{"compound": "AlPt2RhFe2", "space_group": "P2/m, #10", "method": "r²SCAN", "volume [Å³ per atom]": 13.8}
{"compound": "ZnAl", "space_group": "R-3m", "method": "r²SCAN", "volume [Å³ per atom]": 15.2}
{"compound": "ZrGeSb", "space_group": "P4/nmm, #129", "method": "GGA-PBEsol", "volume [Å³ per atom]": 20.6}
{"compound": "Ti2BC", "space_group": "C2/m, #12", "method": "r²SCAN", "volume [Å³ per atom]": 10.8}
{"compound": "ReW3C4", "space_group": "Pmm2, #25", "method": "r²SCAN", "volume [Å³ per atom]": 10.3}
{"compound": "gamma-Ca2SiO4", "method": "PBE0", "volume [Å³ per atom]": 13.8, "expt.": "volume 13.72 Å³/atom (diffraction)"}
{"compound": "Ta2WB2C2", "space_group": "P63/mmc", "method": "r²SCAN", "volume [Å³ per atom]": 10.7}
{"compound": "Ca3Gd9Al13Si7O44N4", "space_group": "C2", "method": "r²SCAN", "volume [Å³ per atom]": 10.9}
{"compound": "Sr17O18", "space_group": "P-6m2, #187", "method": "r²SCAN", "volume [Å³ per atom]": 18.1}
{"compound": "ordered Ge0.125Si0.875", "space_group": "I-42m, #121", "method": "r2SCAN+rVV10", "volume [Å³ per atom]": 20.3}
{"compound": "Ta2CS2", "space_group": "P-3c1, #165", "method": "r2SCAN+rVV10", "volume [Å³ per atom]": 16.4}
{"compound": "InBiS3", "space_group": "Pnma, #62", "method": "r2SCAN+rVV10", "volume [Å³ per atom]": 22.8}
{"compound": "Sc9K2CsTe12", "space_group": "C2/m, #12", "method": "r2SCAN+rVV10", "volume [Å³ per atom]": 29.4}
{"compound": "Zn5Sn2Si3N10", "space_group": "I-4", "method": "r2SCAN+rVV10", "volume [Å³ per atom]": 11.4}
{"compound": "CaP2F12", "space_group": "P-4m2, #115", "method": "r2SCAN+rVV10", "volume [Å³ per atom]": 12.7}
{"compound": "InLa3O6", "space_group": "Ia-3, #206", "method": "r²SCAN", "volume [Å³ per atom]": 17.1}
{"compound": "ZrAs2", "space_group": "P4/nmm", "method": "r²SCAN", "volume [Å³ per atom]": 19.3, "expt.": "ZrAs2 (Pnma): volume 18.87 Å³/atom (diffraction)"}
{"compound": "V7Ta8BiO40", "space_group": "Cm, #8", "method": "r2SCANh", "volume [Å³ per atom]": 16.4}
{"compound": "Ta2Nb2PbSe", "space_group": "Pmma", "method": "r²SCAN", "volume [Å³ per atom]": 20.4}
{"compound": "GaK3SiO5", "space_group": "Pna2_1, #33", "method": "r²SCAN", "volume [Å³ per atom]": 15.9}
{"compound": "K6Rb6Cs2Si4Te3F24", "space_group": "R-3m, #166", "method": "r²SCAN", "volume [Å³ per atom]": 23.1}
{"compound": "ScHf6TaGe16", "space_group": "Cmm2", "method": "r²SCAN", "volume [Å³ per atom]": 17.6}
{"compound": "Si3C3H4", "space_group": "Imm2, #44", "method": "r2SCANh", "volume [Å³ per atom]": 10.9}
{"compound": "O3-CoO2", "method": "r2SCAN+U+rVV10", "volume [Å³ per atom]": 9.9, "expt.": "CoO2 (Cm): volume 10.12 Å³/atom (diffraction)"}
{"compound": "IrTi3O", "space_group": "Pnma, #62", "method": "r²SCAN", "volume [Å³ per atom]": 13.5}
{"compound": "AuZr", "space_group": "P4/nmm, #129", "method": "r²SCAN", "volume [Å³ per atom]": 19.9}
{"compound": "Ni17Co16Lu15", "space_group": "F-43m, #216", "method": "r²SCAN", "volume [Å³ per atom]": 14.3}
{"compound": "ordered In0.5Ga0.5N", "space_group": "R3m, #160", "method": "HSE", "volume [Å³ per atom]": 13.4}
{"compound": "Ag3As2O7", "space_group": "Pnma, #62", "method": "r²SCAN", "volume [Å³ per atom]": 14.4}
{"compound": "AgK15N16O16F32", "space_group": "Cm, #8", "method": "r2SCANh", "volume [Å³ per atom]": 15.4}
{"compound": "TiTa5C2N", "space_group": "Cm", "method": "r²SCAN", "volume [Å³ per atom]": 13.5}
{"compound": "InMgAsTe", "space_group": "Pmn2_1, #31", "method": "r2SCAN+rVV10", "volume [Å³ per atom]": 30.5}